First-principles data

In2Al2BP5 (Cm, #8), +2.4% biaxial strain in the (010) plane
functional: B3LYP
theoretical bandgap: 2.0 eV

WMoS4 (Cm, #8)
functional: vdW-DF-cx
theoretical bandgap: 0.9 eV
measured: WMoS4 (alloy, P63/mmc): band gap 1.4 eV (photoluminescence at ambient conditions)

HfPtS4 (P1, #1)
functional: rev-vdW-DF2
theoretical bandgap: 0.9 eV

SnTe2 (I4/mcm, #140), on the lattice of PbTe2
functional: WC
theoretical bandgap: 0.0 eV

Ti3SbO2 (P-3m1, #164)
functional: PBEsol
theoretical bandgap: 0.0 eV

Sc2ZnGeO5 (P3m1)
functional: LDA
theoretical bandgap: 1.8 eV

C16H30Si2 (P-1, #2), at 0.5 GPa
functional: sX-LDA
theoretical bandgap: 4.4 eV

Ti4MoC2N3 (R3m)
functional: r²SCAN
theoretical bandgap: 0.0 eV

Pt2AsN3 (P21, #4)
functional: HSE06
theoretical bandgap: 0.6 eV

CdTeMoO6 (P-421m), +2% uniaxial strain along [110]
functional: EV93
theoretical bandgap: 3.2 eV
measured: unstrained CdTeMoO6 (tetragonal, P-421m): band gap 3.59 eV

Mn2GeI6 (P-31m, #162)
functional: SOGGA11-X
theoretical bandgap: 5.1 eV

Pd3Ni2 (C2/c, #15), spins alternating (001) planes
functional: PBEsol
theoretical bandgap: 0.0 eV